Simulation summary

TaIr in P4/nmm | r²SCAN | V/N: 17 Å3/atom; vs observed: TaIr (Pmma): volume = 15.47 Å³/atom (diffraction)
HgN3 in P2_1/c, #14 | r2SCAN+D3(BJ) | V/N: 16 Å3/atom